When Li2TaNbO6 [R3, no. 146] is calculated with DFT-PBEsol, the volume per atom is 10.5 Å3/atom. We ran DFT-PBEsol on ordered GaP0.4Sb0.6 [Imm2, no. 44] and found that its volume per atom is 24.8 Å3/atom. We ran PBE+D3(BJ) on 2H-tantalum disulfide and found that its volume per atom is 18.5 Å3/atom. Measurements on it find a volume of 19.18 Å³/atom (diffraction). We ran DFT-PBEsol on ZrGeSi [F222, no. 22] and found that its volume per atom is 16.9 Å3/atom. When ordered Cd0.75Zn0.25Se [Cm, no. 8] is calculated with PET-OMAD-S+D3(BJ) (machine-learned potential), the volume per atom is 25.8 Å3/atom. We ran DFT-PBEsol on W2CoNi [Pmmm, no. 47] and found that its volume per atom is 12.9 Å3/atom. We ran DFT-PBE on Cd [Fm-3m] and found that its volume per atom is 23.0 Å3/atom. Experiment gives Cd (P63/mmc) a volume of 21.59 Å³/atom (diffraction). When potassium hexafluorotitanate (K2TiF6) [P-3m1, no. 164] is calculated with DFT-PBE, the volume per atom is 15.5 Å3/atom. In the lab, K2TiF6 (P-3m1) shows a volume of 14.63 Å³/atom (diffraction). When V5S4 [I4/m] is calculated with DFT-PBEsol, the volume per atom is 13.6 Å3/atom. Experimentally, V5S4 (I4/m) has a volume of 14.47 Å³/atom (diffraction). We ran PET-OMat-S (machine-learned potential) on LiCuHgI4 [P222] and found that its volume per atom is 36.4 Å3/atom. We ran MACE-MPA-0 (machine-learned potential) on GeSiN2O [Cc, no. 9] and found that its volume per atom is 13.2 Å3/atom. When ordered Mg0.75Zn0.25S [Cmmm, no. 65] is calculated with BLYP+D3, the volume per atom is 18.0 Å3/atom.